Simulation summary

Crystal & Space group & Case & experiment & Method & Remark & Result \\
\hline
GaAl2N2P & P21 & +1% uniaxial strain along [100] & - & PET-OMAD-S (machine-learned potential) & - & V/N 13.4 Å3/atom \\
2H-copper gallium oxide & - & - & CuGaO2 (R-3m): volume 11.32 Å³/atom (diffraction) & AM05 & - & V/N 11.1 Å3/atom \\
15R-silicon carbide & R3m, #160 & biaxially strained by +1% in the (0001) plane, cell otherwise fixed & unstrained SiC (phase not stated): hole mass 1 m_e (mean value) & mBJ & - & directional harmonic mean hole mass ⟨1/m$_h$*⟩⁻¹ 0.610 mₑ \\
monoclinic In$_4$Sb$_3$I$_3$ & P2/m, #10 & biaxially strained by -2.25% in the (001) plane, cell otherwise fixed & - & WC & - & DOS at the Fermi level 0.335 states/eV per atom; elastic strain energy 5.963 meV atom⁻¹; average in-plane stress (tensile positive) -1.446 GPa \\
InAlPSb & Pmm2 & - & - & PBEsol & - & V/N 27.0 Å3/atom \\
tetragonal hafnium oxide & - & +1% biaxial strain parallel to (001) & unstrained HfO2 (phase not stated): electronic permittivity 4 (from refractive index squared) & LDA & - & mean electronic dielectric constant ε$_∞$ 5.052 \\
orthorhombic CdHgSTe & Pmm2, #25 & biaxially strained by +1% in the (001) plane, cell otherwise fixed & - & Stillinger-Weber (force field) & - & elastic strain energy 1.836 meV atom⁻¹; average in-plane stress (tensile positive) 1.000 GPa \\
Pt3Ni3As2 & P-4m2 & - & - & RPBE & - & N(E) within ~0.2 eV of E$_F$ 1.129 states/eV per atom \\
PbF2 & P42/mnm & - & PbF2 (phase not stated): formation enthalpy -663 kJ/mol, or -2.29 eV/atom (298 K) & r2SCAN & doubtful: it includes the strain energy of another functional's geometry & ΔE$_f$ -2.49 eV per atom \\
AlGaCO & R3m & at 10 GPa & - & r2SCAN & - & minimum optical phonon frequency ω$_{min}$ at the Γ point (imaginary modes negative) 154.1 cm⁻¹ \\
trigonal magnesium antimonide & P$\bar{3}$m1, #164 & - & volume 26.18 Å³/atom (diffraction) & PBEsol & - & V/N 25.6 Å3/atom \\
monoclinic SnSi$_2$O$_6$ & C2, #5 & - & - & HSE06 & - & computed energy band gap 5.22 eV \\